Relaxed structures from a DFT study of Ir on Cd's site in CdTe (F-43m)

They can include metastable forms and reference structures, such as a clean host or a free molecule. Learned potentials proposed many of the starting structures, and made any amorphous part.

A periodic cell (Cd26IrTe27, charge +2, net moment 1 μB), relaxed in DD-RSH-CAM:
54
Lattice="9.7754 0 -9.7754 0 9.7754 -9.7754 9.7754 9.7754 0" pbc="T T T"
Te 18.083 18.132 -18.087
Te 11.318 11.166 -17.999
Te 14.678 14.687 -17.931
Cd 9.758 13.025 -16.251
Te 14.665 11.461 -14.66
Te 17.936 14.684 -14.672
Te 14.666 17.938 -14.661
Te 11.421 8.144 -14.619
Te 8.173 11.388 -14.618
Te 11.401 14.689 -14.646
Cd 6.525 6.534 -13.024
Cd 9.79 9.762 -12.977
Cd 13.018 13.062 -13.007
Te 11.385 4.819 -11.384
Te 8.158 8.116 -11.39
Te 14.617 8.136 -11.424
Te 4.928 11.387 -11.376
Te 11.401 11.419 -11.4
Te 8.161 14.686 -11.392
Te 14.657 14.683 -11.385
Te 18.006 11.146 -11.327
Te 11.237 18.131 -11.247
Ir 9.777 0.059 -9.774
Cd 9.774 6.492 -9.774
Cd 6.57 9.761 -9.759
Cd 12.979 9.756 -9.792
Cd 3.29 13.019 -9.791
Cd 9.773 13.035 -9.776
Cd 3.259 6.57 -9.714
Cd 16.273 13.007 -9.749
Te 8.166 4.819 -8.163
Te 11.39 8.113 -8.159
Te 8.148 11.419 -8.15
Te 14.619 11.381 -8.175
Te 11.386 14.684 -8.163
Te 4.926 8.144 -8.128
Cd 9.757 9.757 -6.571
Cd 6.498 0.119 -6.491
Cd 6.521 6.448 -6.527
Cd 13.031 6.538 -6.522
Cd 0.06 6.57 -6.512
Cd 6.54 13.062 -6.534
Cd 13.02 13.062 -6.535
Cd 3.331 9.717 -6.439
Te 4.884 4.849 -4.89
Te 8.126 8.135 -4.935
Te 11.377 11.383 -4.935
Cd 3.282 0.118 -3.281
Cd 3.248 6.448 -3.251
Cd 9.721 6.569 -3.263
Cd 6.441 9.704 -3.336
Cd 9.804 13.014 -3.287
Cd 6.53 3.289 -3.242
Cd 6.518 6.57 -0.056

A periodic cell (Cd26IrTe27, charge +1), relaxed in DD-RSH-CAM with forces of up to 0.13 eV/Å left:
54
Lattice="9.7754 0 -9.7754 0 9.7754 -9.7754 9.7754 9.7754 0" pbc="T T T"
Te 18.162 18.205 -18.163
Te 14.691 14.71 -17.955
Te 11.434 11.101 -17.878
Cd 9.814 6.632 -16.343
Cd 9.824 12.976 -16.276
Cd 16.323 13.092 -16.316
Cd 13.043 16.306 -16.286
Te 14.667 11.496 -14.657
Te 17.959 14.709 -14.684
Te 14.664 17.965 -14.662
Te 11.43 8.118 -14.602
Te 8.174 11.387 -14.632
Te 11.379 14.713 -14.63
Cd 6.511 6.528 -13.036
Cd 9.791 9.762 -12.991
Cd 6.529 13.047 -13.016
Cd 13.013 13.093 -12.997
Te 11.365 4.764 -11.367
Te 8.155 8.114 -11.392
Te 14.599 8.108 -11.432
Te 17.89 11.073 -11.445
Te 4.913 11.386 -11.375
Te 11.401 11.42 -11.399
Te 8.156 14.688 -11.398
Te 14.645 14.707 -11.36
Te 11.161 18.204 -11.169
Ir 9.779 0.289 -9.777
Cd 9.774 6.481 -9.774
Cd 16.35 6.631 -9.812
Cd 6.555 9.762 -9.757
Cd 12.995 9.757 -9.792
Cd 16.304 12.952 -9.82
Cd 9.774 13.052 -9.776
Cd 3.203 6.632 -9.736
Cd 3.26 12.967 -9.724
Te 8.184 4.763 -8.182
Te 11.393 8.111 -8.156
Te 14.633 11.382 -8.177
Te 11.391 14.688 -8.157
Te 4.942 8.119 -8.119
Te 8.149 11.42 -8.15
Cd 6.547 6.402 -6.56
Cd 9.758 9.758 -6.556
Cd 6.55 0.076 -6.546
Cd 13.02 13.047 -6.535
Cd 3.388 9.692 -6.381
Te 8.117 8.107 -4.956
Te 4.885 4.842 -4.89
Te 11.376 11.384 -4.922
Cd 6.383 9.671 -3.394
Cd 9.733 12.959 -3.258
Cd 3.227 0.076 -3.228
Cd 3.219 6.401 -3.224
Cd 9.74 6.632 -3.207

A periodic cell (Cd26IrTe27, net moment 3 μB), relaxed in DD-RSH-CAM:
54
Lattice="9.7754 0 -9.7754 0 9.7754 -9.7754 9.7754 9.7754 0" pbc="T T T"
Cd 13.002 13.006 -19.545
Te 11.298 11.295 -18.03
Te 17.995 17.999 -17.997
Te 14.651 14.657 -17.936
Cd 9.769 6.547 -16.303
Cd 13.005 9.806 -16.322
Cd 9.784 13.005 -16.324
Cd 16.286 13.058 -16.283
Te 11.41 8.147 -14.666
Te 8.154 11.398 -14.659
Te 14.662 11.397 -14.664
Te 11.391 14.657 -14.675
Te 17.934 14.659 -14.651
Te 14.663 17.931 -14.662
Cd 9.771 3.232 -13.001
Cd 6.52 6.529 -13.029
Cd 9.787 9.779 -13.026
Cd 16.319 9.805 -13.004
Cd 6.528 13.043 -13.025
Cd 13.043 13.057 -13.04
Te 11.406 4.881 -11.408
Te 8.152 8.143 -11.398
Te 14.665 8.146 -11.409
Te 4.894 11.399 -11.398
Te 11.41 11.413 -11.408
Te 8.15 14.67 -11.402
Te 14.674 14.658 -11.39
Te 18.022 11.3 -11.3
Te 11.331 17.998 -11.328
Cd 6.548 3.233 -9.775
Cd 3.248 6.546 -9.778
Cd 9.777 6.511 -9.772
Cd 16.306 6.546 -9.767
Cd 6.524 9.78 -9.764
Cd 13.029 9.778 -9.782
Cd 9.777 13.041 -9.774
Ir 9.771 19.503 -9.779
Te 14.658 11.397 -8.151
Te 8.143 4.881 -8.141
Te 4.886 8.147 -8.14
Te 11.4 8.142 -8.149
Te 8.142 11.413 -8.142
Te 11.401 14.668 -8.149
Cd 6.536 0.016 -6.532
Cd 6.512 6.521 -6.507
Cd 13.036 6.528 -6.515
Cd 9.766 9.777 -6.521
Cd 13.025 13.041 -6.522
Te 4.887 4.871 -4.888
Te 8.141 8.146 -4.883
Te 11.396 11.397 -4.891
Cd 3.266 6.521 -3.264
Cd 3.242 0.016 -3.238
Cd 9.787 6.546 -3.245

A periodic cell (Cd26IrTe27, charge -1, net moment 2 μB), relaxed in DD-RSH-CAM:
54
Lattice="9.7754 0 -9.7754 0 9.7754 -9.7754 9.7754 9.7754 0" pbc="T T T"
Cd 13.012 12.973 -19.48
Cd 16.368 16.386 -19.504
Te 18.079 18.101 -18.085
Te 11.417 11.263 -17.905
Te 14.675 14.69 -17.947
Cd 19.499 16.389 -16.369
Cd 16.358 19.513 -16.352
Cd 9.845 12.974 -16.309
Cd 16.298 13.084 -16.292
Cd 13.047 16.3 -16.281
Te 11.41 8.109 -14.65
Te 8.149 11.39 -14.663
Te 14.664 11.439 -14.661
Te 11.383 14.689 -14.65
Te 17.95 14.687 -14.67
Te 14.667 17.946 -14.66
Cd 13.003 6.463 -13.007
Cd 9.79 9.772 -13.039
Cd 6.531 13.034 -13.018
Cd 19.482 12.961 -13.004
Cd 13.036 13.083 -13.026
Cd 16.286 16.295 -13.038
Cd 9.825 16.385 -12.96
Cd 12.969 19.512 -12.973
Te 11.383 4.806 -11.388
Te 8.154 8.133 -11.396
Te 14.644 8.107 -11.415
Te 17.917 11.239 -11.412
Te 4.881 11.391 -11.404
Te 11.41 11.406 -11.406
Te 8.148 14.679 -11.404
Te 14.657 14.686 -11.372
Te 11.241 18.1 -11.248
Ir 9.784 0.242 -9.768
Cd 9.777 6.486 -9.773
Cd 6.506 9.773 -9.766
Cd 13.046 9.771 -9.783
Cd 16.325 12.959 -9.843
Cd 9.774 13.053 -9.775
Cd 12.955 16.387 -9.824
Te 8.164 4.806 -8.165
Te 11.398 8.132 -8.152
Te 4.899 8.11 -8.14
Te 8.139 11.407 -8.144
Te 14.665 11.391 -8.145
Te 11.398 14.681 -8.149
Cd 6.542 6.463 -6.547
Cd 3.301 9.762 -6.473
Cd 9.762 9.77 -6.509
Cd 13.019 13.038 -6.53
Te 4.886 4.861 -4.888
Te 8.135 8.106 -4.906
Te 11.4 11.39 -4.889
Cd 6.475 9.757 -3.3

A periodic cell (Cd26IrTe27, charge -2, net moment 1 μB), relaxed in DD-RSH-CAM with forces of up to 0.12 eV/Å left:
54
Lattice="9.7754 0 -9.7754 0 9.7754 -9.7754 9.7754 9.7754 0" pbc="T T T"
Cd 12.963 12.981 -19.46
Cd 16.339 16.312 -19.474
Te 11.292 11.257 -18.052
Te 18.078 17.961 -18.071
Te 14.642 14.654 -17.914
Cd 9.864 12.971 -16.364
Cd 16.397 19.446 -16.389
Cd 12.967 9.853 -16.345
Cd 16.264 13.042 -16.265
Cd 13.045 16.299 -16.261
Cd 19.482 16.31 -16.331
Te 11.395 8.126 -14.683
Te 8.142 11.387 -14.7
Te 14.654 11.368 -14.659
Te 11.384 14.66 -14.658
Te 17.905 14.659 -14.643
Te 14.648 17.968 -14.648
Cd 9.775 9.777 -13.059
Cd 13.019 6.544 -13.01
Cd 16.345 9.849 -12.977
Cd 6.509 13.005 -13.039
Cd 13.052 13.047 -13.049
Cd 19.468 12.992 -12.971
Cd 16.263 16.306 -13.036
Cd 9.854 16.347 -12.94
Cd 12.91 19.467 -12.91
Te 11.403 4.86 -11.402
Te 8.141 8.145 -11.394
Te 14.689 8.128 -11.392
Te 4.849 11.394 -11.402
Te 11.406 11.394 -11.403
Te 8.13 14.64 -11.415
Te 14.654 14.665 -11.381
Te 18.046 11.268 -11.313
Te 11.185 18.073 -11.19
Cd 16.367 12.973 -9.862
Cd 9.773 6.491 -9.768
Cd 6.478 9.78 -9.762
Cd 13.063 9.776 -9.771
Cd 9.771 13.054 -9.766
Cd 12.937 16.356 -9.845
Ir 9.689 0.075 -9.706
Te 8.14 4.855 -8.141
Te 4.853 8.126 -8.146
Te 11.398 8.142 -8.14
Te 8.135 11.392 -8.132
Te 14.706 11.385 -8.143
Te 11.42 14.639 -8.125
Cd 3.276 3.229 -6.506
Cd 6.526 6.541 -6.525
Cd 9.768 9.776 -6.474
Te 4.885 4.889 -4.88
Te 8.149 8.122 -4.854
Te 11.405 11.397 -4.853

A periodic cell (Cd26IrTe27, charge -3), relaxed in DD-RSH-CAM with forces of up to 0.15 eV/Å left:
54
Lattice="9.7754 0 -9.7754 0 9.7754 -9.7754 9.7754 9.7754 0" pbc="T T T"
Cd 12.904 12.914 -19.41
Cd 16.342 16.36 -19.439
Te 11.151 11.158 -18.146
Te 18.007 18.052 -18.011
Te 14.632 14.626 -17.947
Cd 12.926 9.935 -16.393
Cd 9.893 12.926 -16.402
Cd 16.26 13.06 -16.257
Cd 13.032 16.255 -16.291
Cd 19.442 16.363 -16.345
Cd 16.317 19.476 -16.318
Te 11.399 8.151 -14.699
Te 8.124 11.416 -14.68
Te 14.661 11.363 -14.663
Te 11.373 14.632 -14.684
Te 17.945 14.631 -14.634
Te 14.644 17.882 -14.645
Cd 9.772 9.787 -13.071
Cd 13.062 13.055 -13.067
Cd 13.005 6.561 -13.005
Cd 6.527 13.056 -13.007
Cd 16.297 16.263 -13.03
Cd 9.897 16.364 -12.966
Cd 12.966 19.466 -12.959
Cd 16.39 9.931 -12.924
Cd 19.411 12.914 -12.904
Te 11.407 4.84 -11.41
Te 8.151 8.141 -11.393
Te 14.694 8.151 -11.398
Te 4.857 11.414 -11.407
Te 11.404 11.407 -11.405
Te 14.681 14.636 -11.383
Te 8.147 14.707 -11.397
Te 11.266 18.063 -11.26
Te 18.134 11.165 -11.154
Cd 16.394 12.931 -9.888
Cd 12.975 16.365 -9.887
Cd 9.774 6.458 -9.77
Cd 6.475 9.787 -9.768
Cd 13.069 9.786 -9.768
Cd 9.775 13.081 -9.769
Ir 9.742 19.386 -9.747
Te 8.127 4.85 -8.13
Te 11.394 8.138 -8.148
Te 4.843 8.151 -8.144
Te 8.144 11.405 -8.137
Te 14.674 11.418 -8.125
Te 11.402 14.707 -8.143
Cd 3.238 3.284 -6.516
Cd 6.535 6.571 -6.527
Cd 9.777 9.784 -6.466
Te 4.885 4.913 -4.879
Te 11.411 11.415 -4.852
Te 8.148 8.152 -4.836

A periodic cell (Cd26IrTe27, charge +1, net moment 2 μB), relaxed in DD-RSH-CAM:
54
Lattice="9.7754 0 -9.7754 0 9.7754 -9.7754 9.7754 9.7754 0" pbc="T T T"
Te 18.109 17.979 -18.092
Te 11.271 11.299 -18.042
Te 14.668 14.682 -17.921
Cd 13.005 9.808 -16.315
Cd 16.288 13.044 -16.29
Te 11.42 8.15 -14.665
Te 8.178 11.384 -14.665
Te 14.661 11.406 -14.664
Te 11.41 14.682 -14.657
Te 17.914 14.683 -14.67
Te 14.663 17.978 -14.662
Cd 9.79 3.287 -13.035
Cd 6.512 6.555 -13.035
Cd 9.794 9.764 -13.013
Cd 16.319 9.808 -13.013
Cd 6.505 13.001 -13.041
Cd 13.038 13.044 -13.033
Te 11.411 4.896 -11.41
Te 8.151 8.141 -11.398
Te 14.676 8.152 -11.416
Te 4.879 11.382 -11.371
Te 11.414 11.403 -11.411
Te 8.14 14.615 -11.41
Te 14.655 14.683 -11.404
Te 18.048 11.308 -11.292
Te 11.219 17.982 -11.231
Cd 6.525 3.28 -9.764
Cd 13.023 3.276 -9.78
Cd 9.777 6.518 -9.774
Cd 6.534 9.764 -9.756
Cd 13.019 9.762 -9.792
Cd 9.776 13.011 -9.773
Cd 3.247 6.52 -9.72
Te 11.4 8.14 -8.151
Te 14.673 11.379 -8.179
Te 8.141 4.896 -8.14
Te 4.878 8.154 -8.132
Te 8.136 11.404 -8.138
Te 11.412 14.613 -8.139
Cd 6.579 0.04 -6.568
Cd 9.767 3.282 -6.518
Cd 0.059 6.511 -6.516
Cd 6.497 6.522 -6.498
Cd 13.042 6.555 -6.51
Cd 9.758 9.763 -6.535
Cd 13.051 12.997 -6.506
Te 4.888 4.852 -4.888
Te 8.132 8.15 -4.883
Te 11.373 11.382 -4.885
Cd 3.284 6.523 -3.272
Cd 9.723 6.512 -3.254
Cd 3.201 0.041 -3.202
Cd 6.531 6.518 -0.047
Ir 9.767 9.772 -0.006

A periodic cell (Cd26IrTe27, net moment 1 μB), relaxed in DD-RSH-CAM:
54
Lattice="9.7754 0 -9.7754 0 9.7754 -9.7754 9.7754 9.7754 0" pbc="T T T"
Cd 13.021 13.008 -19.478
Te 18.161 18.05 -18.134
Te 11.39 11.256 -17.908
Te 14.679 14.715 -17.926
Cd 6.618 9.774 -16.378
Cd 9.834 13.016 -16.278
Cd 16.294 13.074 -16.292
Cd 13.051 16.335 -16.26
Cd 13.071 9.763 -16.231
Te 8.177 11.373 -14.664
Te 14.658 11.449 -14.651
Te 17.92 14.711 -14.674
Te 14.66 18.007 -14.652
Te 11.422 8.111 -14.633
Te 11.395 14.715 -14.626
Cd 6.486 6.553 -13.036
Cd 9.793 9.754 -13.013
Cd 6.511 12.986 -13.035
Cd 19.489 13.005 -13.034
Cd 13.028 13.077 -13.007
Te 11.383 4.807 -11.388
Te 8.151 8.124 -11.388
Te 14.642 8.11 -11.425
Te 17.952 11.226 -11.412
Te 4.873 11.379 -11.366
Te 11.406 11.403 -11.4
Te 8.128 14.628 -11.414
Te 14.639 14.71 -11.367
Te 11.146 18.075 -11.191
Ir 9.778 0.18 -9.759
Cd 9.774 6.476 -9.772
Cd 13.021 9.749 -9.791
Cd 6.527 9.761 -9.752
Cd 9.773 13.042 -9.771
Cd 16.319 12.984 -9.836
Cd 3.177 6.595 -9.747
Te 8.16 4.807 -8.159
Te 11.392 8.12 -8.152
Te 14.677 11.364 -8.178
Te 4.895 8.125 -8.123
Te 8.136 11.41 -8.138
Te 11.412 14.63 -8.129
Cd 0.018 6.57 -6.557
Cd 6.524 6.45 -6.54
Cd 9.755 9.757 -6.531
Cd 13.047 12.986 -6.52
Te 4.887 4.832 -4.89
Te 8.117 8.113 -4.919
Te 11.371 11.38 -4.89
Cd 6.472 9.754 -3.305
Cd 3.158 0.02 -3.164
Cd 3.243 6.443 -3.238
Cd 9.739 6.578 -3.204
Cd 6.578 6.579 -0.01

A periodic cell (Cd26IrTe27, net moment 3 μB), relaxed in DD-RSH-CAM with forces of up to 0.10 eV/Å left:
54
Lattice="9.7754 0 -9.7754 0 9.7754 -9.7754 9.7754 9.7754 0" pbc="T T T"
Cd 13.024 13.017 -19.498
Te 11.319 11.307 -17.994
Te 18.019 18 -18.01
Te 14.667 14.69 -17.922
Cd 9.787 6.556 -16.313
Cd 13.027 9.787 -16.282
Cd 9.817 13.02 -16.285
Cd 16.291 13.066 -16.289
Cd 13.046 16.325 -16.268
Te 14.658 11.428 -14.654
Te 17.921 14.688 -14.663
Te 14.661 17.975 -14.654
Te 11.427 8.124 -14.648
Te 8.174 11.39 -14.65
Te 11.396 14.689 -14.644
Cd 6.496 6.546 -13.033
Cd 9.791 9.756 -13.016
Cd 16.291 9.78 -13.031
Cd 6.518 13.004 -13.024
Cd 19.51 13.015 -13.029
Cd 13.03 13.068 -13.014
Te 11.398 4.835 -11.398
Te 8.152 8.128 -11.387
Te 14.658 8.121 -11.426
Te 4.886 11.394 -11.371
Te 11.409 11.4 -11.403
Te 8.142 14.654 -11.4
Te 14.651 14.687 -11.379
Te 18.001 11.303 -11.327
Te 11.305 18.006 -11.309
Ir 9.773 0.012 -9.77
Cd 9.774 6.483 -9.771
Cd 3.212 6.567 -9.756
Cd 16.328 6.561 -9.778
Cd 6.521 9.761 -9.753
Cd 13.026 9.751 -9.789
Cd 9.772 13.035 -9.771
Cd 16.303 13.008 -9.812
Te 11.392 8.124 -8.153
Te 14.661 11.38 -8.174
Te 8.148 4.836 -8.146
Te 4.884 8.132 -8.118
Te 8.133 11.405 -8.136
Te 11.398 14.653 -8.142
Cd 6.563 0.018 -6.549
Cd 6.516 6.465 -6.529
Cd 9.755 9.757 -6.526
Cd 13.035 13.001 -6.527
Te 4.885 4.838 -4.889
Te 8.115 8.126 -4.898
Te 11.372 11.391 -4.899
Cd 3.211 0.03 -3.214
Cd 3.253 6.459 -3.246
Cd 9.754 6.564 -3.222

A periodic cell (Cd26IrTe27, atomic moments summing to 2.2 μB), relaxed in r2SCAN+rVV10:
54
Lattice="9.7754 0 -9.7754 0 9.7754 -9.7754 9.7754 9.7754 0" pbc="T T T"
Cd 13.014 13.009 -19.533
Cd 16.329 16.336 -19.538
Te 11.29 11.296 -18.035
Te 18.029 18.038 -18.027
Te 14.675 14.66 -17.933
Cd 9.768 6.559 -16.326
Cd 13.004 9.784 -16.319
Cd 9.788 13.009 -16.311
Cd 16.289 13.029 -16.288
Cd 13.042 16.276 -16.282
Cd 16.323 19.535 -16.32
Te 11.399 8.147 -14.663
Te 8.141 11.396 -14.668
Te 14.66 11.388 -14.662
Te 11.392 14.659 -14.651
Te 17.932 14.659 -14.677
Te 14.663 17.922 -14.665
Cd 13.026 6.521 -13.021
Cd 9.766 9.781 -13.028
Cd 16.319 9.785 -13.004
Cd 13.032 13.028 -13.033
Cd 19.538 13.01 -13.014
Cd 16.284 16.275 -13.041
Cd 13.006 19.536 -13.007
Te 11.401 4.869 -11.401
Te 8.137 8.127 -11.413
Te 14.664 8.148 -11.398
Te 4.879 11.396 -11.408
Te 11.397 11.398 -11.399
Te 8.141 14.665 -11.407
Te 14.648 14.658 -11.394
Te 18.031 11.3 -11.295
Te 11.299 18.037 -11.303
Cd 9.775 6.52 -9.774
Cd 3.224 6.559 -9.784
Cd 6.523 9.783 -9.785
Cd 13.027 9.78 -9.764
Cd 9.773 13.05 -9.774
Cd 16.311 13.009 -9.787
Te 8.148 4.87 -8.15
Te 4.884 8.149 -8.154
Te 11.409 8.127 -8.139
Te 8.147 11.399 -8.15
Te 14.668 11.394 -8.144
Te 11.405 14.664 -8.146
Cd 3.265 3.264 -6.511
Cd 6.525 6.523 -6.527
Cd 9.783 9.782 -6.521
Te 4.886 4.896 -4.889
Te 8.149 8.148 -4.887
Te 11.406 11.396 -4.884
Cd 6.509 3.264 -3.262
Cd 9.782 6.558 -3.224
Ir 9.775 9.777 -0.004
